## rock-salt lanthanum nitride
RPBE results
formation energy: -1.1 eV/atom
expt.: formation enthalpy -303 kJ/mol (298 K)

## hexagonal AlSc2 in No. 194
HSE06+D3 results
formation energy: -0.4 eV/atom

## pyrite-type silicon diphosphide in No. 205
SCAN results
formation energy: -0.1 eV/atom

## monoclinic niobium pentafluoride in No. 12
OFR2 results
formation energy: -3.1 eV/atom
expt.: formation enthalpy -1814.7 kJ/mol (298 K)

## monoclinic Nb3Se5Cl7 in No. 11
r2SCANh results
formation energy: -1.2 eV/atom

## cubic PdMn in No. 221
r2SCAN meta-GGA results
formation energy: -0.5 eV/atom

## triclinic AgPdI3O9 in No. 2
r2SCAN meta-GGA results
formation energy: -0.3 eV/atom

## h-lutetium manganite in No. 185
PBE+D3 results
formation energy: -2.7 eV/atom

## Na2O2 in P-62m
vdW-DF2 results
formation energy: -1.4 eV/atom
expt.: formation enthalpy -510.9 kJ/mol (298 K)

## rhombohedral boron carbide
MS2 results
formation energy: 0.0 eV/atom
expt.: formation enthalpy -0.147 eV/atom (298 K)

## monoclinic Pb2RbCl5 in No. 14
r2SCAN0 results
formation energy: -1.6 eV/atom

## Cu12Sb4S13 in I-43m
MS2 results
formation energy: -0.2 eV/atom
expt.: formation enthalpy -929.8 kJ/mol (powder, 298 K, EMF with a Cu+ solid electrolyte)

## tetragonal barium titanate
BEEF-vdW results
formation energy: -3.2 eV/atom
expt.: formation enthalpy -394.8 kcal/mol

## orthorhombic lanthanum indate
revTPSS results
formation energy: -2.6 eV/atom

## corundum-type Ti2O3 in R-3c
rev-vdW-DF2 results
formation energy: -3.1 eV/atom
expt.: formation enthalpy -1537 kJ/mol (298 K)

## M'-yttrium tantalate
BLYP results
formation energy: -3.4 eV/atom
expt.: formation enthalpy -2067 kJ/mol, or -3.571 eV/atom (M' monoclinic, powder, 298 K, oxide melt solution calorimetry with literature oxide enthalpies)

## fluorite-type LuH2 in Fm-3m
optB88-vdW results
formation energy: -0.7 eV/atom
expt.: formation enthalpy -208 kJ/mol

## tetragonal lithium aluminate in No. 92
vdW-DF-cx results
formation energy: -2.8 eV/atom
expt.: formation enthalpy -1190 kJ/mol (298 K, Kubaschewski's thermochemical tables)

## GdAlO3 perovskite in Pnma
revPBE+D3 results
formation energy: -3.3 eV/atom
expt.: formation enthalpy -1785 kJ/mol (perovskite, 298 K)

## L21 SnTiRu2
LAK results
formation energy: -0.6 eV/atom

## α-dicobalt silicide
vdW-DF3-opt2 results
formation energy: -0.5 eV/atom
expt.: formation enthalpy -27.6 kcal/mol (298 K, listed as formation energy)

## C49 zirconium disilicide
MS2 results
formation energy: -0.6 eV/atom
expt.: formation enthalpy -158.99 kJ/mol

## HgCl in I4/mmm
HSE06+D3 results
formation energy: -0.7 eV/atom
expt.: formation enthalpy -265.4 kJ/mol for Hg2Cl2, or -0.6877 eV/atom (298 K)

## B20 GaPd
DFT (PBEsol) results
formation energy: -0.7 eV/atom
expt.: formation enthalpy -143 kJ/mol (give or take 0.024, by high-temperature direct synthesis calorimetry)

## orthorhombic NiYSi3 in No. 65
BEEF-vdW results
formation energy: -0.7 eV/atom

## cubic GaMnNi2 in No. 225
HSEsol results
formation energy: -0.5 eV/atom
expt.: formation enthalpy -119.2 kJ/mol (298 K, direct reaction calorimetry)

## ThOSe in P4/nmm
r2SCAN0 results
formation energy: -3.4 eV/atom

## orthorhombic cesium hydroxide in No. 36
PBE0 results
formation energy: -1.3 eV/atom
expt.: CsOH (Cmcm): formation enthalpy -417.2 kJ/mol, or -1.441 eV/atom (298 K)

## ε-iron monosilicide in No. 198
r2SCAN+D3 results
formation energy: -0.3 eV/atom
expt.: formation enthalpy -19.2 kcal/mol, or -0.416 eV/atom (298 K, listed as formation energy)

## monoclinic TlAsSe2 in No. 14
r2SCAN meta-GGA results
formation energy: -0.3 eV/atom

## cubic trivanadium silicide
SCAN results
formation energy: -0.5 eV/atom
expt.: formation enthalpy -37 kcal/mol, or -0.401 eV/atom (A15, 298 K)

## cementite (iron carbide) in No. 62
RPBE results
formation energy: 0.1 eV/atom
expt.: formation enthalpy 21 kJ/mol (cementite)